formula & space group & case & method & remark & volume per atom [Å³/atom] & lab value \\
\hline
SnInAu & Cm & +2% (001) biaxial strain & GGA-PBEsol & - & 25.0 & - \\
GaBiO2Te & I4mm & - & GGA-PBE & - & 18.1 & - \\
zinc-blende ZnS & F$\bar{4}$3m & - & LDA & - & 19.0 & volume = 19.84 Å³/atom (diffraction) \\
ordered MgS$_{0.25}$Se$_{0.25}$Te$_{0.5}$ & Pm & at 1.5 GPa & LDA & - & 27.3 & - \\
OsSe2 & Pnnm & - & GGA-PBE & - & 18.8 & OsSe2 (Pa-3): volume = 17.52 Å³/atom (diffraction) \\
GeCr2SiSe6 & R3 & - & rVV10 & - & 22.9 & - \\
V$_3$TiO$_8$ & P2/m & at 10 GPa & PET-OMat-S (machine-learned potential) & - & 10.0 & - \\
In6AlP7 & I-4m2 & - & GFN1-xTB (tight binding) & - & 25.7 & - \\
ordered CrW$_{0.5}$Mo$_{0.5}$S$_4$ & P3m1 & - & PBE+D3(BJ) & doubtful & 16.5 & - \\
ZrHf$_5$N$_6$ & P4/mmm & - & GGA-PBEsol & - & 11.4 & - \\
SnPb & I$\bar{4}$m2 & - & GGA-PBE & - & 30.9 & - \\
ordered Al$_{0.25}$Ga$_{0.75}$Sb & P$\bar{4}$3m & - & PET-OMAD-S (machine-learned potential) & - & 28.7 & - \\